Crystal  Space group  Case  Functional  Remark  Result  experiment
PbSi4C5  P3m1  -  GFN1-xTB (tight binding)  -  computed smallest direct gap 2.493 eV  -
InGaPAs  P3m1  -  hybrid DFT (HSE06)  -  computed band gap 0.42 eV  -
ZnMg2O3  No. 12  -  DFT (PBEsol)  without LO-TO splitting  highest zone-center phonon 588 cm-1  -
CdTiH3F3  Pmmm  +1.2% uniaxial strain along [010]  DFT (PBEsol)  -  density of states within about 0.2 eV of the Fermi level 0.131 states/eV per atom; spin polarisation near the Fermi level 63.63 %; largest spin moment on one atom 0.323 μB; energy relative to the unstrained cell 1.044 meV/atom; uniaxial stress, positive in tension 2.382 GPa  -
TlPbI2Br  P4/mmm  at 3 GPa  PBE0@PBE  -  computed band gap 1.80 eV  -
Ni3IrSi4  No. 146  -  r2SCAN+rVV10  -  volume 11.6 Å³/atom  -
ScInGa2O6  R3  -0.5% biaxial strain in the (0001) plane  DFT (LDA)  doubtful  hole mass (harmonic mean over directions) 2.496 m_e  -
NiCo3Si8  No. 12  -1% uniaxial strain along [010]  GFN1-xTB (tight binding)  -  volume 13.9 Å³/atom  -
ferrous oxide (FeO)  No. 119  at 4.5 GPa  revPBE  -  magnetic moment 0.00 μB/atom  -
Cu2O  Pn-3m  +2.4% biaxial strain in the (111) plane  DFT (PBE)  without LO-TO splitting  highest zone-center phonon 602 cm-1  unstrained Cu2O (cuprite, Pn-3m): highest zone-centre phonon 605 cm⁻¹ (single crystal, infrared reflectance with Kramers-Kronig transformation)
HfMg2GeO6  No. 146  -  DFT (PBE)  -  electron effective mass 0.45 m_e  -
W4BSe  No. 119  -  DFT (PBE)  -  density of states within about 0.2 eV of the Fermi level 0.794 states/eV per atom  -
Zn2AsBr  No. 160  +2.25% uniaxial strain along [11-20]  vdW-DF  -  energy relative to the unstrained cell 1.712 meV/atom; uniaxial stress, positive in tension 0.992 GPa  -
NbSSe  -  sheet, +2% biaxial strain in its plane  GFN1-xTB (tight binding)  -  density of states within about 0.2 eV of the Fermi level 1.568 states/eV per atom; energy relative to the unstrained cell 5.846 meV/atom; mean in-plane stress, positive in tension 1.343 N/m  -
CrHf2N3  No. 164  +1.5% biaxial strain in the (0001) plane  DFT (PBE)  -  computed band gap 0.00 eV  -
MnFeCo2  P4mm  +1% uniaxial strain along [100]  DFT (PBEsol)  doubtful  lattice constant c 6.931 Å; density 9.190 g/cm³; mean distance to the nearest neighbour 2.432 Å; shortest distance from Co to its first shell of neighbours 2.432 Å; longest distance from Co to its first shell of neighbours 2.468 Å; mean transverse strain -0.089 %  -
alpha′-FeCo  -  -2% uniaxial strain along [110]  WC  -  density of states within about 0.2 eV of the Fermi level 0.729 states/eV per atom; mean Fermi velocity 3.432 10⁵ m/s; spin polarisation near the Fermi level -60.66 %; largest spin moment on one atom 2.777 μB  unstrained FeCo (Pm-3m): ordered moment 2.9 μB (for Fe, ordered alloy, neutron diffraction and magnetometer)
Al2GaSb3  No. 44  +2.25% uniaxial strain along [010]  AM05  -  computed smallest direct gap 0.734 eV  -
ordered W0.5Mo0.5S2  No. 187  at 6 GPa  HSE06@PBE  -  computed band gap 0.94 eV  W0.5Mo0.5S2 (alloy, P63/mmc) at ambient pressure: band gap 1.4 eV (photoluminescence at ambient conditions)
VSSe  -  two-dimensional structure  MACE-MPA-0 (machine-learned potential)  -  mean in-plane Young's modulus of the sheet 86.20 N/m  -
scandium mononitride (ScN)  No. 194  -  SevenNet-l3i5 (machine-learned potential)  -  shear modulus (Hill average) 112.4 GPa; Young's modulus (Hill average) 282.4 GPa; energy relative to the rocksalt structure 313.1 meV/atom; Poisson's ratio (Hill average) 0.257; longitudinal speed of sound in a polycrystal 9.092 km/s; transverse speed of sound in a polycrystal 5.202 km/s  -
Fe2Na6O5  No. 136  -  PBE+U  -  lattice constant a 6.181 Å; lattice constant c 10.91 Å  -
NiPt  R-3m  +2.4% uniaxial strain along [0001]  DFT (r2SCAN)  -  magnetic moment 0.56 μB/atom  unstrained NiPt (disordered, Fm-3m): saturation moment per atom 0.25 μB (disordered, vibrating sample magnetometer)
AlGaScN3  No. 107  -  DFT (PBE)  -  volume 10.0 Å³/atom  -